First-principles data

formula, symmetry, measured, theory, atomic volume [Å^3/atom]
Ba₃Pt₄Zn₇ intermetallic, No. 12, -, DFT-r2SCAN, 22.1
calcium aluminum nitride Ca₃Al₂N₄, No. 52, "Ca3Al2N4 (C2/c): volume = 13.42 Å³/atom (293 K, diffraction)", DFT-r2SCAN, 13.7
barium gold oxide Ba₂AuO₄, No. 139, -, DFT-r2SCAN, 16.4
silver bismuth selenide Ag₅BiSe₆, No. 12, -, DFT-r2SCAN, 22.8